K2SbF5 (Cmcm): theory against experiment

Volume
- calculated, DFT-r2SCAN: 16.91 Å³/atom
- calculated, r²SCAN+rVV10: 16.23 Å³/atom
- calculated, DFT-PBE: 19.19 Å³/atom
- expt.: 17.31 Å³/atom (diffraction)
- expt.: 17.45 Å³/atom (diffraction)